Simulation summary

compound & space group & case & theory & remark & result & measured \\
\hline
Mg$_3$CdF$_8$ & C2/m, #12 & O on the F site (OF) (site 3 of 3), x_O = 6.25% & r²SCAN & - & a-axis length 9.271 Å; lattice constant b 6.367 Å; lattice constant c 4.822 Å; average distance from the impurity site to the 3 nearest atoms 2.079 Å; volume change per atom 0.583 % & - \\
fcc gold & - & (111)-oriented surface, 21.2 Å slab & WC & doubtful: it includes the strain energy of another functional's geometry & E$_{surf}$ 0.9 J/m2 & Au (fcc, Fm-3m): mean surface energy 1.4 J/m² (solid surface tension) \\
O3-TiNaO$_2$ & - & - & r²SCAN & - & density of states within about 0.4 eV of the Fermi energy 0.323 states/eV per atom; near-E$_F$ spin polarization 77.95 %; largest atomic spin magnetic moment 0.872 Bohr magnetons & - \\
TiSTe & P3m1, #156 & 2D sheet, thickness of 2 layers & PBE+D3(BJ) & doubtful & electron work function 5.2 eV & - \\
CrSi (chromium monosilicide) & P6$_3$/mmc, #194 & (11$\bar{2}$0)-oriented surface, 4.2 Å slab & LDA & doubtful: it includes the strain energy of another functional's geometry & E$_{surf}$ 1.2 J/m2 & - \\
SnPb$_2$S$_2$Se & P3m1, #156 & - & PW91 & - & calculated bandgap 0.2 eV & - \\
Heusler LiPd2Ga & Fm-3m & neutral Pd-on-Li antisite, 32-atom cell & GGA-PBEsol & doubtful & density of states within about 0.4 eV of the Fermi energy 0.367 states/eV per atom & - \\
InGa4As5 & I-4 & Be substituting for Ga, 8.33% Be & GGA-PBEsol & - & a-axis length 9.043 Å; lattice constant c 5.677 Å; average distance from the impurity site to the 4 nearest atoms 2.268 Å; volume change per atom -2.008 % & - \\
Sn8Se5S3 & Cm & - & GGA-PBE & doubtful: it includes the strain energy of another functional's geometry & E$_{form}$ -0.4 eV atom⁻¹ & - \\
PtLaGe & I4$_1$md, #109 & - & GGA-PBEsol & - & density of states within about 0.2 eV of the Fermi energy 0.627 states/eV per atom & - \\
RhLaGe$_3$ & I4mm, #107 & - & LDA & doubtful: it includes the strain energy of another functional's geometry & E$_{form}$ -0.8 eV atom⁻¹ & - \\
Ga$_2$SeS & P3m1, #156 & 2D sheet, thickness of 3 layers & r2SCAN+D3(BJ) & doubtful & electron affinity χ 3.7 eV & - \\
NiCrTe$_2$ & - & (11$\bar{2}$0)-oriented film, around 8 angstroms thick, outermost tellurium swapped out for selenium & GGA-PBE & - & average nearest-neighbour interatomic distance 2.513 Å; out-of-plane distance between the outermost atoms 5.930 Å; nearest-neighbour distance from a substitution site to the rest of the slab 2.424 Å & - \\
CuPt-ordered Ga$_2$PAs & - & (11$\bar{2}$0)-oriented surface, 4.0 Å slab & WC & - & IP 5.4 eV & - \\
Sn$_2$CuAu & - & (010)-oriented film, thickness ≈ 11 Å, indexed as {0001} in the underlying hexagonal cell, In substituted for the outermost Sn & GGA-PBE & doubtful & density of states within about 0.2 eV of the Fermi energy 0.546 states/eV per atom & - \\
Sn4P4IBr3 & P1 & - & rev-vdW-DF2 & - & calculated bandgap 0.3 eV & - \\
GeSiO$_4$ & C222$_1$, #20 & N on the O site (NO) (site 1 of 2), 1 of 16 replaced & r²SCAN & - & substitutional energy 5.0 eV & - \\
WNbGe$_2$Si$_2$ & Cm, #8 & - & r2SCAN+rVV10 & - & density of states within about 0.2 eV of the Fermi energy 0.255 states/eV per atom & - \\
MgCdZn4O6 & P1 & neutral Zn vacancy (site 2 of 4), 24-atom cell & HSE & - & calculated maximum bandgap in the neighbourhood of the Fermi energy 1.320 eV; calculated HOMO-LUMO gap 0.184 eV; total spin moment m$_s$ of the cell 2 Bohr magnetons; largest atomic spin magnetic moment 0.471 Bohr magnetons & - \\
hexagonal vanadium diboride & - & (11$\bar{2}$0)-oriented surface, 4.5 Å slab & GGA-PBE & - & density of states within about 0.2 eV of the Fermi energy 0.504 states/eV per atom & - \\
wurtzite indium(III) phosphide & - & (11$\bar{2}$0)-oriented surface, 4.1 Å slab & GGA-PBEsol & - & calculated direct band gap 1.932 eV & InP (P63mc): band gap 1.42 eV (nanostructure, 300 K, photoluminescence) \\
cubic perovskite cesium trichlorostannate & - & - & PET-OMAD-S (machine-learned potential) & - & cell volume per atom 33 A^3/atom & volume 33.35 Å³/atom (diffraction) \\
theta-TaN & P-6m2 & (11-20) surface, 5.9 Å film & r²SCAN & - & average nearest-neighbour interatomic distance 2.110 Å; film thickness (nucleus to nucleus) 4.196 Å; shortest interatomic contact 2.051 Å & - \\
TiHfGe$_2$Si$_2$ & F222, #22 & (110)-oriented surface, 10.9 Å slab & r²SCAN & doubtful: it includes the strain energy of another functional's geometry & E$_{surf}$ 1.9 J/m2 & - \\